formula, space group, system, functional, remark, result, experimental value
vanadium(IV) selenide, -, sheet, r2SCAN+rVV10, -, theoretical bandgap energy 0.00 eV, -
LiBiHfTiO₆, "F4̄3m, #216", -, GGA-PBEsol, -, V/N 12.3 Å3/atom, -
Cd4Hg2SeS5, P3m1, +4.5% biaxial strain in the (11-20) plane, revPBE+D3(BJ), doubtful: it includes the strain energy of another functional's geometry, strain energy per atom 20.85 meV atom⁻¹, -
PbSb, "P6/mmm, #191", at the lattice parameters of SnSb, GGA-PBEsol, -, density of states N(E) averaged over approximately E_F ± 0.2 eV 0.514 states/eV per atom; average Fermi velocity 13.80 10⁵ m/s, -
gallium(III) antimonide, -, +2% uniaxial strain parallel to [111], GGA-PBE, -, unit-cell edge length a 6.238 Å; mass density 5.243 g/cm³; avg. NN distance r_NN 2.694 Å; smallest first-neighbour distance of antimony 2.694 Å; maximum first-shell Sb–neighbour separation r_max 2.721 Å; mean transverse normal strain -0.356 %, "unstrained GaSb (zincblende, F-43m): a = 6.12 Å (293 K), density 5610 kg/m³ (298 K)"
CsVMo₂O₈, "P3̄m1, #164", P = 4 GPa, GGA-PBEsol, -, (V − V_0)/V_0 -10.18 %, -
Al₃BP₄, "P4̄3m, #215", -, GGA-PBE, -, lowest ω_opt(Γ) (< 0 if imaginary) 157.1 cm^-1; average high-frequency dielectric constant 9.277, -
Y₂NAs, "P3m1, #156", -, DFT-LDA, -, electron band mass 0.31 m₀, -
FeSbO4, F222, -, GGA-PBEsol, -, maximum spin magnetic moment on a single atom 3.745 μ_B, -
Sn₂Ge₂SSe₃, "Pm, #6", -, r2SCAN+rVV10, -, V/N 25.0 Å3/atom, -
SnPb₃SSe₂Te, "Pmm2, #25", -, RPBE, -, theoretical bandgap energy 0.00 eV, -
Zn₃SeTe₂, "P3m1, #156", -, SevenNet-0 (machine-learned potential), -, heat of formation -0.55 eV per atom, -
CoPt₂Ni, "P3m1, #156", -, EAM (force field), -, elastic stiffness constant C44 60.33 GPa; polycrystalline Poisson's ratio ν (Hill average) 0.371; polycrystalline longitudinal sound velocity 4.287 km s⁻¹; isotropic aggregate V_S 1.943 km s⁻¹; Debye temperature (elastic) 277.7 K, -
ordered AlP₀.₅As₀.₅, "R3m, #160", -, MACE-MPA-0+D3(BJ) (machine-learned potential), -, bulk modulus B 96 GPa, -
GeSn2N4, P21/m, -, B3LYP, -, theoretical bandgap energy 2.25 eV, -
TiPtIr₂Si₄, "Pm, #6", P = 10 GPa, DFT-LDA, -, density of states N(E) averaged over approximately E_F ± 0.2 eV 0.422 states/eV per atom, -
beta-In2Se3, R-3m, -, PBE+D3(BJ), -, V/N 24.9 Å3/atom, volume 27.85 Å³/atom (diffraction)
Nb₃WC₂, "Cm, #8", +0.5% uniaxial strain parallel to [001], r²SCAN, -, unit-cell edge length a 11.13 Å; unit-cell parameter b 3.107 Å; c lattice constant 5.421 Å; mass density 9.852 g/cm³; avg. NN distance r_NN 2.163 Å; smallest first-neighbour distance of carbon 2.137 Å, -
Eu₂Pd₅AlSi₄, "Pmmm, #47", -, PBE+U, -, V/N 17.7 Å3/atom, -
Au₂CuSn₃, "R3̄c, #167", P = 1.5 GPa, RPBE, "doubtful: the average over energy may be far from the value at the Fermi level itself, and can even change the other way", density of states N(E) averaged over approximately E_F ± 0.4 eV 0.342 states/eV per atom, -
WSSe, -, sheet, GFN1-xTB (tight binding), -, orientationally averaged effective hole mass (harmonic average) 0.772 m₀, -
ZrO2, Pca21, "+3% biaxial strain in the (100) plane, other dimensions held", GGA-PBEsol, doubtful, electron band mass 1.77 m₀, -
SbAgSn₂Al₂, "P6̄m2, #187", -, DFT-LDA, doubtful, density of states N(E) averaged over approximately E_F ± 0.2 eV 0.344 states/eV per atom, -
SrMnBi2, P4/nmm, -, revPBE, -, maximum spin magnetic moment on a single atom 3.834 μ_B, "SrMnBi2 (I4/mmm): ordered moment 3.75 μB (for Mn, at 10 K, by neutron diffraction, on a single crystal)"